DFT (PBEsol) predicts that rhombohedral Ca2Rh3Ni (R-3m) ([1-100] axis strained uniaxially by -1%) (remark: without LO-TO splitting) has a maximum zone-center phonon frequency (no LO-TO splitting) of 271 1/cm. HSE06 hybrid DFT gives trigonal Ca2Au2PAs (P3m1) (P = 4 GPa) (remark: without LO-TO splitting) a maximum zone-center phonon frequency (no LO-TO splitting) of 249 1/cm. PET-OMat-S (machine-learned potential) gives tetragonal Sn4GeTe5 (I4) (remark: doubtful: the cells may differ in a second way, such as a distortion that only some of them made, so their differences needn't come from the stated change; without LO-TO splitting) a maximum zone-center phonon frequency (no LO-TO splitting) of 135 1/cm. DFT (PBEsol) gives tetragonal YScRuAg (P4mm) (remark: without LO-TO splitting) a maximum zone-center phonon frequency (no LO-TO splitting) of 263 1/cm. HSE06 hybrid DFT gives TaPd2 (Immm) (+3.6% biaxial strain in the (001) plane, other dimensions held) (remark: without LO-TO splitting) a maximum zone-center phonon frequency (no LO-TO splitting) of 191 1/cm. r2SCAN meta-GGA gives MgPtCuGa (F-43m) (remark: without LO-TO splitting) a maximum zone-center phonon frequency (no LO-TO splitting) of 296 1/cm. SG4 predicts that rhombohedral CsBrF6 (R-3m) ((11-20) plane strained biaxially by +2.25%) (remark: without LO-TO splitting) has a maximum zone-center phonon frequency (no LO-TO splitting) of 548 1/cm. When unstrained CsBrF6 (R-3) is measured, the highest zone-centre phonon is 562 cm⁻¹ (powder, Raman). DFT (PBEsol) predicts that trigonal B3PAsSb (P3m1) (P = 2 GPa) (remark: without LO-TO splitting) has a maximum zone-center phonon frequency (no LO-TO splitting) of 791 1/cm. DFT-LDA predicts that tetragonal Mg2HgZnSe4 (I-42m) (remark: without LO-TO splitting) has a maximum zone-center phonon frequency (no LO-TO splitting) of 299 1/cm. DFT (PBEsol) predicts that tetragonal MgCdSi2P4 (I-4) (remark: without LO-TO splitting) has a maximum zone-center phonon frequency (no LO-TO splitting) of 477 1/cm. DFT (PBEsol) gives rhombohedral ScSbNi2O6 (R3) (remark: not the ground state; without LO-TO splitting) a maximum zone-center phonon frequency (no LO-TO splitting) of 664 1/cm. In the lab, it shows a highest zone-centre phonon of 723 cm⁻¹ (polycrystal, unpolarised Raman). r2SCAN meta-GGA gives tetragonal Rb2ZnCl2Br2 (I4/mmm) (remark: without LO-TO splitting) a maximum zone-center phonon frequency (no LO-TO splitting) of 195 1/cm.